Computed values

At the EAM (force field) level, a (0001) slab of Pd2Ag7 (space group P-31m, trigonal) (13.9 Å film) shows a surface energy γ of 0.84 J m⁻².
According to DFT-LDA, a (10-10) slab of NiAs-type NbS (11.3 Å film) has an electronic DOS in a window of about ±0.2 eV centered on the Fermi energy of 0.674 states/eV per atom.
At the GGA-PBEsol level, a Se dopant on an I site (3-fold site) in RbBeI3 (space group C2/m, monoclinic) (1 in 18) shows an energy of substitution of 1.46 eV.
At the HSE06 hybrid DFT level, Ge substituting for Si in MnP-type PdSi (space group Pnma) (1 in 16) shows an electronic DOS in a window of about ±0.4 eV centered on the Fermi energy of 0.223 states/eV per atom.
According to GGA-PBEsol, a (11-20) slab of NaLi2LaP2 (space group P-3m1, trigonal) (4.3 Å film) has a surface energy γ of 0.77 J m⁻².
According to BLYP, NaAgGaBO4 (space group I-4) has an E_f of -1.71 eV per atom.
According to HSE06 hybrid DFT, a (110) slab of MnFe4PtNi4 (space group P4mm, tetragonal) (7.2 Å film) (remark: doubtful: it includes the strain energy of another functional's geometry) has a surface energy γ of 1.67 J m⁻².
At the rev-vdW-DF2 level, a (100) slab of FePt (space group C2/m, monoclinic) (17.3 Å film) shows an electronic DOS in a window of about ±0.2 eV centered on the Fermi energy of 0.854 states/eV per atom, a spin polarization P close to the Fermi level of -47.23 % and a largest on-site spin moment of 2.946 μB.
According to r2SCAN+D3(BJ)-ATM, Y2O2BrI (space group P4mm, tetragonal) has an atomic volume of 22.1 Å3/atom.
At the r2SCAN meta-GGA level, the (110) surface of CrIr (space group P4/mmm) (16.8 Å film) (remark: doubtful: the run may have ended in a false, metastable or unconverged electronic or spin state) shows an electron work function of 4.90 eV.
According to HISS, Y3NiIn2Ga3 (space group P-62m, hexagonal) has a calculated band gap of 0.00 eV.
At the rev-vdW-DF2 level, a sheet of Sn2S3Te (space group C2/m) (1 layer) (remark: doubtful: it includes the strain energy of another functional's geometry) shows an E_f of -0.23 eV per atom.
According to HSE06 hybrid DFT, Ga substituting for Al (next to 4 P) in Al4NP3 (space group Amm2) (1 in 24) has a calculated maximum bandgap in the neighbourhood of the Fermi energy of 0.375 eV and a calculated occupied-unoccupied gap of 0.375 eV.
According to HSE06 hybrid DFT, a (010) slab of K2CdSbH (space group P21/m, monoclinic) (9.6 Å film) has a calculated direct gap E_g,dir of 1.969 eV.
According to SCAN+rVV10, a W dopant on a Ti site in Zr5Ti2N7 (space group R-3m, rhombohedral) (16.7% W) has an electronic DOS in a window of about ±0.4 eV centered on the Fermi energy of 0.355 states/eV per atom.
According to GGA-PBEsol, the neutral Y vacancy in a sheet of YInI6 (32-atom cell) has an EA of 5.65 eV.
According to optB88-vdW, the neutral P vacancy (site 5 of 5) in Ga5AlP5As (space group P1, triclinic) (24-atom cell) has a calculated occupied-unoccupied gap of 0.000 eV.
When undoped RuAl2 (Fddd) is measured, the band gap is 0.3 eV (polycrystal, 95% dense, Arrhenius fit of resistivity above 500 K). According to HSE06 hybrid DFT, a Pd dopant on a Ru site in RuAl2 (space group I4/mmm, tetragonal) (1 in 16) has a calculated maximum bandgap in the neighbourhood of the Fermi energy of 0.369 eV and a calculated occupied-unoccupied gap of 0.369 eV.
According to r2SCAN meta-GGA, the neutral Fe vacancy (7-fold site) in Sc3Fe7Ga2 (space group C2/m, monoclinic) (36-atom cell) has an electronic DOS in a window of about ±0.4 eV centered on the Fermi energy of 0.643 states/eV per atom, a spin polarization P close to the Fermi level of -33.97 %, a net spin magnetisation per cell of 38.95 μB and a largest on-site spin moment of 2.709 μB.
According to GGA-PBEsol, the (100) surface of HfPt2Si2 (space group I4/mmm) (3.9 Å film) has a surface energy γ of 1.65 J m⁻².
At the r2SCAN meta-GGA level, a neutral In-on-Cu antisite in CuInTe2 (space group R3m) (28-atom cell) shows an electronic DOS in a window of about ±0.4 eV centered on the Fermi energy of 0.273 states/eV per atom.
At the HSE06 hybrid DFT level, a Zr dopant on a Bi site in CsRb2BiF6 (space group R3, rhombohedral) (1 in 4) (remark: doubtful: a missing or small moment may come from starting with too little spin, or none) shows a calculated maximum bandgap in the neighbourhood of the Fermi energy of 5.851 eV and a calculated occupied-unoccupied gap of 0.000 eV.
At the r2SCAN meta-GGA level, a Re dopant on a Mo site in V2MoAl (space group P42/mmc, tetragonal) (1 in 8) shows a lattice parameter along the a axis of 4.784 angstrom, a c of 4.939 angstrom, an average nearest-neighbor distance at the 14-coordinate dopant site of 2.788 angstrom and a relative change in mean atomic volume of -0.424 %.
At the GGA-PBEsol level, the neutral Fe vacancy in Mn2FeSn (space group F-43m, cubic) (32-atom cell) (remark: doubtful) shows an electronic DOS in a window of about ±0.4 eV centered on the Fermi energy of 0.750 states/eV per atom, a spin polarization P close to the Fermi level of 54.39 %, a net spin magnetisation per cell of 14.11 μB and a largest on-site spin moment of 2.963 μB.